Sc2AlN3 (C2/m) was studied in GGA-PBE, where its average of the 6 shortest interatomic distances from the Al site equals 2.134 angstrom.

A sheet of AuF2 was studied in r2SCAN meta-GGA, where its lattice parameter b equals 6.072 angstrom and its average of the 4 shortest interatomic distances from the Au site equals 2.088 angstrom.

A sheet of CNH6F was studied in HSEsol (remark: doubtful), where its E_vac − E_VBM equals 9.03 eV.

Within GGA-PBE, a two-dimensional crystal of SnGeRhVTe6 is found to have a length of lattice vector a of 6.981 angstrom, a mean distance to the closest neighbouring atom of 2.669 angstrom, a vertical distance between the top and bottom atoms of 3.379 angstrom, a shortest Te–neighbor distance in the first coordination shell of 2.637 angstrom and a maximum first-shell bond length around tellurium of 2.818 angstrom.

As measured, unstrained La2O3 (P-3m1) has a band gap of 5.4 eV. Within DFT-LDA, lanthana (Ia-3) (lattice parameters set to Y2O3 values) is found to have a computed electronic band gap of 3.21 eV.

CoIr2 (P-3m1) (+2% biaxial strain in the (0001) plane) was studied in PET-OMat-S (machine-learned potential), where its volume per atom equals 13.9 Å³ per atom.

In the lab, NaAgO (I4/mmm) shows a volume of 17.43 Å³/atom (diffraction). NaAgO (I4/mmm) was studied in GGA-PBEsol, where its volume per atom equals 16.9 Å³ per atom.

Within DFT-LDA, AlBAs2 (C2/m) (remark: doubtful: it relaxed to a cell whose proportions differ from the given one's by over 8%) is found to have an E_f of 0.12 eV atom⁻¹.

La2AlGaO6 (R-3) (pressure: 5 GPa) was studied in GGA-PBE, where its relative volume variation equals -2.725 %.

Within GGA-PBE, MgDy2Mn2 (P4/mbm) is found to have an E_f of 0.12 eV atom⁻¹.

Within GGA-PBEsol, a sheet of IrMoS4 is found to have a mean distance to the closest neighbouring atom of 2.389 angstrom, a vertical distance between the top and bottom atoms of 3.154 angstrom, a length of lattice vector a of 3.352 angstrom, a lattice parameter b of 5.450 angstrom and a mean first-shell distance at the S site of 2.458 angstrom.

Within vdW-DF-C09, cubic double perovskite strontium chromium rhenium oxide (remark: doubtful: it includes the strain energy of another functional's geometry) is found to have an E_f of -2.57 eV atom⁻¹.

Li2SeO3 (Cc) was studied in WC, where its m_e* equals 1.11 m_e.

Within GGA-PBEsol, chalcopyrite copper indium diselenide (I-42d) (pressure: 4 GPa) is found to have a relative volume variation of -5.399 %.

BaCaHfZrO6 (I-4) (biaxially strained by -1% in the (100) plane) was studied in GGA-PBEsol, where its m_e* equals 1.21 m_e.

Within r2SCAN meta-GGA, ordered Sn0.5Si0.5C (P63mc) is found to have a computed electronic band gap of 1.41 eV.